CeBe$_{4}$N$_{4}$ in #87; GGA-PBE; shear modulus: 127.5 GPa; Young's modulus: 315 GPa
Cs$_{2}$CaFeHf$_{2}$F$_{14}$ in #38; r²SCAN+U; volume: 16.1 Å³/atom
LiBC in #216; HSE; calculated band gap: 2.70 eV
SnMoSiO$_{7}$ in #1; r²SCANh; volume: 12.4 Å³/atom
PdBF$_{7}$ in #4; r²SCAN; calculated band gap: 0.00 eV
BaBiTeS$_{2}$ in #11; r²SCAN+rVV10; energy of formation: -1.17 eV/atom
omeiite (OsAs$_{2}$) in #58; r²SCAN; net moment: 0.00 μB/atom
Na$_{2}$PdS$_{2}$ in #36; HSE; calculated least direct gap: 2.60 eV
RhBeAl in #189; r²SCAN; energy of formation: -0.55 eV/atom
KNiPO4·H2O in Pmn21; r²SCAN+U+rVV10; net moment: 0.00 μB/atom
CsSrF3 in Pm-3m; HSE; calculated band gap: 8.31 eV
BaI$_{2}$O$_{6}$ in #15; GGA-PBE; energy of formation: -1.02 eV/atom; vs experimental value: formation enthalpy -1027 kJ/mol (compiled standard thermochemical table)